Simulation summary

| compound | space group | system | method | remark | result | measured |
|---|---|---|---|---|---|---|
| ordered WSe1.5Te0.5 | C2/m | freestanding sheet, 2L | PET-MAD-S 1.6+D3(BJ) (machine-learned potential) | - | cleavage energy Ecl 0.44 J/m² | - |
| Cd3Mg5S5Se3 | Cm | - | PBE | - | D_calc 3.484 g/cm^3; mean distance to the closest neighbouring atom 2.510 Å; lattice parameter along the a axis 27.99 Å; unit-cell edge length b 4.176 Å; unit-cell parameter c 7.225 Å; interaxial angle β in the conventional cell 104.9 ° | - |
| NbWCN | P3m1 | Ta dopant on a Nb site, with 25% tantalum | PBEsol | - | electronic DOS in a window of about ±0.4 eV centered on the Fermi energy 0.264 states/eV per atom | - |
| L21 Co2MnSi | - | - | PBEsol | - | electronic DOS in a window of about ±0.2 eV centered on the Fermi energy 0.300 states/eV per atom; average band velocity magnitude at EF 5.189 10⁵ m/s; spin polarization ratio near the Fermi energy 97.04 %; maximum atom-resolved spin moment 2.932 μB | ordered moment = 3.6 μB (L21, for Mn) |
| InAlO3 | Cc | (010) surface, 9.1 Å film | HSE06 | doubtful: the cells may differ in a second way, such as a distortion that only some of them made, so their differences needn't come from the stated change | electron affinity χ 4.12 eV | - |
| Co2FeAl | P4/mmm | (110) surface plane, 4.0 Å thick | PBEsol | - | work function 4.59 eV | - |
| alpha-SnO | P4/nmm | freestanding sheet, layer number N = 1 | PBE+D3 | - | valence band maximum below the vacuum level 5.36 eV | SnO (P4/nmm): ionisation energy = 4.65 eV (film, p-type, measured in air, photoelectron spectroscopy in air) |
| CdZn3O4 | P3m1 | neutral Zn vacancy (site 1 of 3), 32-atom cell | HSEsol | - | calculated largest spacing between adjacent energy levels near the Fermi level 1.064 eV; calculated occupied-unoccupied gap 0.217 eV; total magnetic moment per cell 2 μB; maximum atom-resolved spin moment 0.416 μB | CdZn3O4 (alloy, P63mc): band gap = 2.46 eV (film, near-band-edge luminescence) |
| BaSrH3NO6 | P-6 | - | MACE-MPA-0 (machine-learned potential) | doubtful: the cell and its end members may not have kept one structure | ΔE_mix vs. P-62m Ba2H3NO6 and P-62m Sr2H3NO6 3.273 meV per atom | - |
| YGaAl2O6 | R3 | - | PBEsol | - | mean atomic volume 10.0 Å³ per atom | - |
| β-Si3N4 | P63/m | (0001) surface, 4.4 Å film | PBE0@PBE | - | valence band maximum below the vacuum level 7.14 eV | - |
| Bi3SbTe6 | Cm | freestanding sheet, 2L | PBEsol+D3(BJ) | doubtful | electron affinity χ 4.28 eV | - |
| CoFe | P-6m2 | (11-20) surface plane, 7.3 Å thick | PBEsol | - | calculated band gap 0.00 eV | bulk CoFe (phase not stated): band gap = 0 eV (metallic, no gap) |
| HfNbW2C3 | R3m | (11-20) surface plane, 6.3 Å thick | PBE | - | electronic DOS in a window of about ±0.2 eV centered on the Fermi energy 0.536 states/eV per atom | - |
| galena (PbS) | - | - | HSEsol | - | calculated band gap 0.65 eV | band gap = 0.41 eV (direct) |
| BeZn4Se5 | I-4m2 | (100) surface, 5.9 Å film | PBE | - | valence band maximum below the vacuum level 5.66 eV | - |
| TiSiC2 | P3m1 | (11-20) surface plane, 4.9 Å thick | HSE06 | - | calculated band gap 1.22 eV | - |
| Mg2GeSiN4 | Pc | - | PET-OMAD-S (machine-learned potential) | - | formation energy -1.00 eV/atom | - |
| LaB4C2 | P4/mmm | neutral B antisite on the C site, vs. pure elements, 28 atoms/cell | PBEsol | doubtful: it includes the strain energy of another functional's geometry | formation enthalpy -2.20 eV | - |
| Ni2Al5 | P6_3/mmc | Pt dopant on a Ni site (9-fold site), 1-in-8 replacement | r2SCAN | - | electronic DOS in a window of about ±0.4 eV centered on the Fermi energy 0.316 states/eV per atom | - |
| MnBi | P6_3/mmc | (10-10) surface plane, 14.9 Å thick | PBE | - | surface energy per unit area 0.65 J/m² | - |
| MoSeTe | P6_3mc | - | LDA | - | CBM effective mass 0.53 mₑ | - |
| ordered Ge0.25Si0.75 | P3m1 | - | PBE | - | lattice parameter along the a axis 3.901 Å; unit-cell parameter c 19.36 Å | - |
| O3-NaTiO2 | - | neutral Na antisite on the Ti site, simulation box of 28 atoms | PBE | - | electronic DOS in a window of about ±0.4 eV centered on the Fermi energy 0.336 states/eV per atom; spin polarization ratio near the Fermi energy 18.29 %; total magnetic moment per cell 2.37 μB; maximum atom-resolved spin moment 0.333 μB | - |